In experiments on unstrained Cu2HgSnSe4 (tetragonal, I-42m), the band gap is 0.17 eV. stannite-type Cu$_2$HgSnSe$_4$ (under biaxial strain of +2% in the (001) plane) was studied in HSE06, where its calculated minimum direct band gap equals 0.209 eV. Within PBEsol, Pb$_8$Cd$_2$SeS$_5$Te$_4$ in Cm is found to have a calculated minimum direct band gap of 0.530 eV. Cu$_2$SiTe$_3$ in Cc was studied in r2SCANh, where its calculated minimum direct band gap equals 1.057 eV. Pb$_2$CdS$_3$ (lead cadmium sulfide) in I4/mmm was studied in EV93, where its calculated minimum direct band gap equals 1.472 eV. Experimentally, unstrained Ca3SiO (Imma) has a band gap of 0.87 eV (powder, diffuse reflectance). Ca$_3$SiO in Imma (-1% [100] uniaxial strain) was studied in HSEsol, where its calculated minimum direct band gap equals 0.524 eV. Within LAK, Na$_2$CdSiSe$_4$ in I$\bar{4}$2m is found to have a calculated minimum direct band gap of 2.193 eV. Cu$_2$CdSiS$_2$Se$_2$ in C2 (sheared by +0.75% between the [100] and [010] axes) was studied in r2SCAN, where its calculated minimum direct band gap equals 1.071 eV. Experiment gives MgO2 (Pa-3) an optical gap of 4.41 eV (nanostructure, UV-Vis absorption). MgO$_2$ (magnesium oxide) in Pa$\bar{3}$ was studied in vdW-DF-C09, where its calculated minimum direct band gap equals 3.828 eV. Within HSE06, Sr2LaTaO6 in C2/m (-2% biaxial strain in the (001) plane) is found to have a calculated minimum direct band gap of 5.380 eV, a strain energy of 7.351 meV atom⁻¹ and a mean biaxial stress (tension positive) of -3.716 GPa. Within HSE06+D3(BJ), C$_{14}$H$_{30}$Cl$_2$N$_4$O$_8$ in P1 (at 3 GPa) is found to have a calculated minimum direct band gap of 6.313 eV. Within LDA, C$_5$H$_5$BrNO$_4$Re in P$\bar{1}$ (at 1 GPa) is found to have a calculated minimum direct band gap of 2.945 eV. Ag$_4$SnSiS$_2$Te$_4$ in Cm was studied in sX-LDA, where its calculated minimum direct band gap equals 0.862 eV. Al$_7$P$_2$AsSb$_4$ in R3m was studied in HSE06, where its calculated minimum direct band gap equals 1.006 eV. C$_5$FeSe$_5$ in C2/c was studied in HSE06, where its calculated minimum direct band gap equals 2.461 eV. Sc$_2$GeCl$_2$ in R$\bar{3}$m was studied in HSE06+D3(BJ), where its calculated minimum direct band gap equals 1.029 eV. C17H10N5O8S4 in P-1 was studied in HSE06+D3(BJ), where its calculated minimum direct band gap equals 1.064 eV. GeSiO$_4$ in Fdd2 (+3% [001] uniaxial strain) was studied in MS0, where its calculated minimum direct band gap equals 4.942 eV. Measurements on Li2ZnGeSe4 (monoclinic, Pc) find a band gap of 2.5 eV (approximate value). Within HSE06, Li$_2$ZnGeSe$_4$ in I$\bar{4}$2m is found to have a calculated minimum direct band gap of 2.322 eV. As measured, CuGe2P3 (E1, F-43m) has an optical gap of 0.9 eV (powder, 300 K, diffuse reflection). CuGe$_2$P$_3$ in Cc was studied in HSE06, where its calculated minimum direct band gap equals 1.133 eV. SrSbAsO$_6$ in P$\bar{3}$1m was studied in OFR2, where its calculated minimum direct band gap equals 2.951 eV. Within r2SCAN, Zn$_2$HfSiO$_6$ in R3 is found to have a calculated minimum direct band gap of 4.180 eV. CH$_4$N$_2$Se in Pmc2$_1$ (sheared by +3.6% between the [100] and [001] axes) was studied in HISS, where its calculated minimum direct band gap equals 4.482 eV and its m$_h$* (harmonic average over directions) equals 1.114 m0. Within B1WC, CI$_3$F in Pnma (at 6 GPa) is found to have a calculated minimum direct band gap of 2.728 eV. Cs2CdClI3 in Immm was studied in HSE06, where its calculated minimum direct band gap equals 3.113 eV.